We ran MACE-MPA-0 (machine-learned potential) on a (010)-oriented surface of intermetallic V₃Ga in Cmmm (6.2 Å thick layer) and found that its surface energy per unit area is 1.84 J m-2.
We ran GGA-PBE on substitutional As on the Se site in rock salt PbSe (1/16 substitution) (remark: doubtful: it includes the strain energy of another functional's geometry) and found that its energy of substitution is 1.63 eV.
When a (112̄0) slab of molybdenum nitride MoN (with a thickness of about 9 Å) is calculated with GGA-PBE, the WF is 4.33 eV.
When Pb substituting for Al (site 2 of 2) in dhcp Al in P63/mmc (1 in 36) is calculated with PET-OMat-S (machine-learned potential), the energy of substitution is 1.51 eV.
When a (100)-oriented surface of tungsten molybdenum silicide WMoSi₄ in C2/m (11.7 Å thick layer) is calculated with GGA-PBEsol, the WF is 4.50 eV.
We ran PET-OMat-S (machine-learned potential) on L12 LaSn₃ and found that its incompressibility is 53 GPa. As measured, it has a bulk modulus of 51.5 GPa (295 K, from elastic constants of the neutron phonon dispersion).
When substitutional Ag on the Li site in rock salt LiCl in Fm3̄m (1/27 substitution) is calculated with r2SCAN+D3(BJ)-ATM, the energy of substitution is 3.20 eV.
When 1T-TaS₂ is calculated with optB88-vdW, the DOS near EF (about ±0.4 eV) is 0.440 states/eV per atom.
We ran GGA-PBEsol on a (101̄0)-oriented surface of 2H-ZnSe (10.4 Å thick layer) and found that its electron affinity is 3.96 eV. Experiment gives ZnSe (F-43m) an electron affinity of 4.09 eV (300 K).
We ran revPBE on the cobalt chloride CoCl₂ in I4̄2d and found that its theoretical largest Eg near the Fermi energy is 1.147 eV and its theoretical energy separation between the highest filled and lowest empty states is 1.147 eV. In experiments on CoCl2 (R-3m), the optical gap is 3.35 eV (single crystal, charge-transfer absorption edge).
We ran HSE06@PBE on the (100) surface of YTaO4 in P21 (15.5 Å film) and found that its electron affinity is 3.10 eV.
When a neutral vacancy on the O sublattice in zirconium oxide ZrO₂ in Ccce (+2% biaxial strain in the (110) plane, 24-atom supercell) is calculated with r²SCAN, the theoretical largest Eg near the Fermi energy is 2.974 eV and the theoretical energy separation between the highest filled and lowest empty states is 1.317 eV. Measurements on ZrO2 (phase not stated) find a band gap of 5.8 eV (gate oxide).